Compound, Space group, System, Functional, Remark, Result, experiment
orthorhombic Ru11Rh, "Amm2, no. 38", -, AM05, -, density of electronic states g(E) within roughly 0.4 eV on either side of the Fermi level 0.820 states/eV per atom, -
Hf2VSe6, -, sheet, PBEsol, -, density of electronic states g(E) within roughly 0.4 eV on either side of the Fermi level 0.441 states/eV per atom; spin polarization around the Fermi energy 72.30 %; largest on-site spin moment 1.206 μB, -
WIrO4, Cmmm, "(010) surface, 13.5 Å film", PBE, -, work function 4.90 eV, -
orthorhombic LaTiSi2, "Pmn21, no. 31", -, PBEsol, -, lattice parameter a 3.725 angstrom; lattice parameter b 7.711 angstrom; length of lattice vector c 5.343 angstrom; density 5.258 g/cm³; mean NN distance 2.612 angstrom; minimum distance between any two atoms 2.448 angstrom, -
hexagonal Sn, "P63/mmc, no. 194", -, PET-OMAD-S (machine-learned potential), -, V/N 34.8 Å^3/atom, Sn (I41/amd): volume 27.05 Å³/atom (diffraction)
trigonal MgCdZn2S4, "P3m1, no. 156", "Al_Cd, 1 in 4", r2SCAN, -, lattice parameter a 3.944 angstrom; length of lattice vector c 12.86 angstrom; mean dopant–neighbour distance over the 4 closest atoms 2.283 angstrom; relative variation of the volume per atom -0.433 %, -
monoclinic Ni8GeSi7, "Pm, no. 6", -, r2SCAN, -, V/N 12.1 Å^3/atom, -
monoclinic Ga3AlAs2P2(010) slab, "Cm, no. 8", 3.9 Å film, r2SCAN, -, calculated bandgap energy 2.12 eV, -
monoclinic WSSe, "C2/m, no. 12", "2D form, 1 layer", HSE06@PBE, -, calculated lowest direct band-gap energy E_dir 2.224 eV, "WSSe (alloy, P63/mmc): optical gap 1.77 eV (1 layer, micro-photoluminescence peak)"
monoclinic Ga2AlAs3, "Cm, no. 8", "neutral V_As (next to 1 Al and 3 Ga), 30-atom cell, from the pure elements", PBEsol, doubtful: it includes the strain energy of another functional's geometry, defect formation enthalpy ΔHf 3.60 eV, -
trigonal Sn3SiGe4, "P3m1, no. 156", "Sb_Si, 1 in 4", PBEsol, -, calculated gap between the highest occupied and lowest unoccupied levels 0.000 eV, -
rhombohedral AgCuAl(11-20) slab, "R3m, no. 160", 5.7 Å film, PBE, -, E_surf 0.99 J/m2, -
rhombohedral CoAg(10-10) slab, "R-3m, no. 166", 5.5 Å film, r2SCAN, doubtful: it includes the strain energy of another functional's geometry, E_surf 1.25 J/m2, -
SnCu, -, "(10-10) film, about 7 Å thick", optB88-vdW, -, density of electronic states g(E) within roughly 0.2 eV on either side of the Fermi level 0.758 states/eV per atom, -
orthorhombic VWN2, "Pmm2, no. 25", -, r2SCAN, -, density of electronic states g(E) within roughly 0.4 eV on either side of the Fermi level 0.445 states/eV per atom, -
MgCdZn8Se10, Pm, -, PET-OMAD-S (machine-learned potential), -, formation energy from the elements -0.70 eV per atom, -
zinc-blende AlSb(110) slab, -, 13.1 Å film, PBEsol, -, E_vac − E_VBM 4.85 eV, ionisation energy 5.22 eV ((110) face)
CaMgHf2P4, P4/mmm, "In substituting for Mg, 1 in 8", r2SCAN, -, density of electronic states g(E) within roughly 0.4 eV on either side of the Fermi level 0.207 states/eV per atom, -
monoclinic In4Ga2P3As3, "Cm, no. 8", -, PET-OMat-S+D3(BJ) (machine-learned potential), -, compression modulus 62 GPa, -
monoclinic FePtNi, "Cm, no. 8", "neutral Pt_Fe (next to 3 Fe, 6 Ni and 3 Pt), 36-atom cell, from the pure elements", PBE, -, defect formation enthalpy ΔHf -0.09 eV, -
ferroelectric orthorhombic ZrO2, -, -, revPBE, doubtful: it includes the strain energy of another functional's geometry, formation energy from the elements -3.32 eV per atom, ZrO2 (phase not stated): formation enthalpy -258.2 kcal/mol (298 K)
rhombohedral Pt2STe, "R3m, no. 160", -, PBE+D3(BJ), -, lattice parameter a 3.756 angstrom; length of lattice vector c 19.20 angstrom; density 11.68 g/cm³; mean NN distance 2.467 angstrom; average layer spacing d_avg 6.399 angstrom, -
rhombohedral Al3NO3, "R-3m, no. 166", "neutral V_N, 56-atom cell, from the pure elements", PET-OMat-S+D3(BJ) (machine-learned potential), -, defect formation enthalpy ΔHf 4.60 eV, -
Li18Si3Ge5, P3m1, -, PW91, -, density of electronic states g(E) within roughly 0.4 eV on either side of the Fermi level 0.203 states/eV per atom; mixing enthalpy with respect to P63/mmc Li9Ge4 and P63/mmc Li9Si4 3.033 meV atom⁻¹, -
Si2GeO6, C222, -, r2SCAN, -, calculated bandgap energy 5.32 eV, -
orthorhombic InGa2P2As, "Imm2, no. 44", -, r2SCAN, -, calculated bandgap energy 1.25 eV, -
lonsdaleite Si, -, -, WC, -, V/N 20.4 Å^3/atom, "Si (Fd-3m): volume 20.02 Å³/atom (298 K, diffraction)"
trigonal InAl2Sb3, "P3m1, no. 156", -, mBJ, -, calculated largest gap near EF 1.043 eV; calculated gap between the highest occupied and lowest unoccupied levels 1.043 eV, -
Nb6AlSb, Pm-3, "neutral Nb-on-Sb antisite, 32-atom cell", PBEsol, -, density of electronic states g(E) within roughly 0.4 eV on either side of the Fermi level 1.028 states/eV per atom, -
hexagonal LaAu3(0001) slab, "P63/mmc, no. 194", 9.4 Å film, PBEsol, -, E_surf 1.12 J/m2, -
tetragonal ZrCuSiAs(100) slab, "P4/nmm, no. 129", 7.3 Å film, PBEsol, -, calculated bandgap energy 0.00 eV, -
rock-salt ScP(001) slab, -, 15.8 Å film, PBEsol, -, mean NN distance 2.600 angstrom; z_max − z_min of the slab's atomic positions 13.30 angstrom; minimum distance between any two atoms 2.547 angstrom, -